Calculated properties

When RbAsH2 (space group No. 5) is calculated with DD-r²SCANH with spin-orbit coupling, the computed band gap is 4.08 eV.

When KFeSe2 (space group I-4m2) is calculated with DFT-HSE06, the computed band gap is 1.47 eV.

When BaPoO3 (space group No. 167) is calculated with DFT-HSE06, the computed band gap is 0.25 eV.

We ran DFT-r2SCAN on ReTaTi2 (space group No. 225) and found that its computed band gap is 0.00 eV.

When DyPd2Ga (space group Fm-3m) is calculated with DFT-r2SCAN (remark: 4f levels left out), the computed band gap is 0.00 eV.

When Tl2GeCl4 (space group No. 41) is calculated with DFT-HSE06, the computed band gap is 3.74 eV.

We ran DFT-HSE06 on SnCa2Sr3S6 (space group No. 63) and found that its computed band gap is 1.23 eV.

When SnIBr (space group P21/c) is calculated with rev-vdW-DF2, the computed band gap is 2.03 eV.

When PbGeS3 (monoclinic, P21/c) is measured, the band gap is 2.57 eV. When PbGeS3 (space group No. 9) is calculated with DD-r²SCANH with spin-orbit coupling, the computed band gap is 3.01 eV.

When Hg2Si2O5 (space group No. 1) is calculated with DFT-HSE06, the computed band gap is 4.53 eV.

We ran r²SCAN+D4 on GaN5O14 (space group No. 5) and found that its computed band gap is 2.14 eV.

We ran DFT-HSE06 on CdHoCsTe3 (space group No. 63) (remark: 4f levels left out) and found that its computed band gap is 2.27 eV.

When Bi2InLi (space group No. 123) is calculated with r²SCAN+rVV10, the computed band gap is 0.00 eV.

We ran DFT-HSE06 on Hg2BO3 (space group No. 12) and found that its computed band gap is 3.51 eV.

We ran DFT-r2SCAN on BeScF5 (space group I-4) and found that its computed band gap is 7.27 eV.

As measured, NbRb7As4 (Pmn21) has a band gap of 1.8 eV. When NbRb7As4 (space group No. 31) is calculated with r²SCAN+rVV10, the computed band gap is 1.32 eV.

When ZnCu2I6 (space group No. 3) is calculated with DFT-HSE06, the computed band gap is 0.00 eV.

We ran GW (G0W0@r²SCAN) on WOSCl (space group No. 5) (start: r²SCAN) and found that its computed band gap is 1.89 eV.

We ran DFT-HSE06 on LiGeCl3 (space group No. 173) and found that its computed band gap is 4.70 eV.

We ran DD-r²SCANH on SO2 (space group No. 41) and found that its computed band gap is 6.46 eV.

We ran DFT-HSE06 on CuSr2NS (space group No. 123) and found that its computed band gap is 1.06 eV.

We ran DFT-HSE06 on Ba2S3 (space group No. 72) and found that its computed band gap is 3.02 eV.

When CdK2P2O7 (space group No. 15) is calculated with DFT-r2SCAN, the computed band gap is 4.76 eV.

We ran DD-RSH-CAM with spin-orbit coupling on Cs2LiAlP2 (space group Ibam) and found that its computed band gap is 2.58 eV.

When Sn2KSbTe4 (space group No. 12) is calculated with r²SCAN+rVV10, the computed band gap is 0.52 eV.

When Ba3P2O8 (space group No. 166) is calculated with DFT-r2SCAN, the computed band gap is 5.94 eV.

We ran r²SCAN+D4 on Hg2SCN (space group No. 12) and found that its computed band gap is 1.14 eV.

When Na2PdC4N4 (space group No. 82) is calculated with DFT-HSE06, the computed band gap is 5.49 eV.

In experiments on SnZnNa2S4 (I-4), the band gap is 3.1 eV (tetragonal). We ran DD-RSH-CAM with spin-orbit coupling on SnZnNa2S4 (space group No. 82) and found that its computed band gap is 4.10 eV.

When NbLaO4 (C2/c) is measured, the band gap is 4.35 eV (monoclinic fergusonite, powder, UV-vis diffuse reflectance). When monoclinic NbLaO4 is calculated with DFT-HSE06, the computed band gap is 5.36 eV.

When W2Be2BN5 (space group No. 160) is calculated with DFT-HSE06, the computed band gap is 2.20 eV.

When SbOBr (space group No. 12) is calculated with r²SCAN+D4, the computed band gap is 2.58 eV.